Calculated properties

compound & space group & system & theory & remark & result & measured \\
\hline
matlockite PbFCl & - & - & PBE0@PBE & - & calculated min. direct gap 5.257 eV & band gap 5.2 eV (single crystal, reflection spectroscopy) \\
B3 ZnO & - & - & PBEsol on HSE06 bands with spin–orbit coupling & - & electron mobility averaged over all directions at 300 K 311.5 cm²/(V s); mean μe in the strained plane at 300 K 311.5 cm²/(V s); μn (300 K, normal to strain plane) 311.5 cm²/(V s) & ZnO (adamantine, P63mc): electron mobility 200 cm²/(V s) (300 K, Hall mobility) \\
TlBiSe2 & I4/mcm & - & PBEsol & - & lowest optical phonon frequency at Γ (imaginary shown as negative) 18.72 cm^-1 & - \\
ZrB₂ & P6/mmm & with the lattice vectors of TaB₂ & PBE & - & ρ0 × λ (∥ c) 25.27 10⁻¹⁶ Ω m² & - \\
InGaN₂ & P3m1 & (0001) in-plane biaxial strain of +2.4% & PBEsol & - & unit cell dimension a 3.431 Å; unit-cell parameter c 5.412 Å; volumetric mass density 6.396 g/cm³; mean nearest-neighbour (NN) spacing 2.010 Å; shortest N–neighbor distance in the first coordination shell 1.932 Å; maximum first-shell bond length around nitrogen 2.175 Å & - \\
SrAg₂Si₂ & I4/mmm & - & PET-OMAD-S (machine-learned potential) & - & bulk modulus K 78 GPa & - \\
layered α-LiAlO₂ & - & under 3 GPa pressure & PBEsol & without LO-TO splitting & highest Γ-point phonon frequency 724 cm^-1 & - \\
K₂NaRhF₆ & Fm3̄m & - & PBEsol & - & isotropic Poisson ratio (VRH) 0.284; longitudinal acoustic velocity (polycrystalline average) 4.706 km s⁻¹; S-wave velocity of the polycrystalline material 2.584 km s⁻¹; Debye temperature (elastic) 351.5 K & - \\
Ta₂NbCN₂ & P6̄m2 & - & PBEsol & - & volume per atom 10.8 Å³ per atom & - \\
NaTlO2 & R-3m & - & PBE0@PBE & - & calculated min. direct gap 2.540 eV & - \\
LuBi₂O₄I & P4/mmm & - & PBEsol & without LO-TO splitting & highest Γ-point phonon frequency 528 cm^-1 & - \\
Heusler ScAu₂In & - & - & LDA & - & calculated bandgap 0.00 eV & - \\
B2 ScAg & Pm3̄m & under 10 GPa pressure & PBEsol & - & volume per atom 17.7 Å³ per atom & ScAg (Pm-3m) at ambient pressure: volume 19.86 Å³/atom (diffraction) \\
β-CoAl & - & uniaxially strained by +1.5% along [110] & PBEsol & without LO-TO splitting & highest Γ-point phonon frequency 346 cm^-1 & - \\
ScGaAl₂N₄ & P4̄2m & (001) in-plane biaxial strain of +3.6% & HSE06 & - & calculated min. direct gap 4.411 eV & - \\
delta′-NbN & P63/mmc & +2.4% biaxial strain in the (0001) plane, other dimensions held & PBEsol & - & ρλ perpendicular to the c-axis 22.78 10⁻¹⁶ Ω m²; ρ0 × λ (∥ c) 15.04 10⁻¹⁶ Ω m²; energy relative to the unstrained structure 29.87 meV atom⁻¹; ⟨σ∥⟩ (tension positive) 17.99 GPa & - \\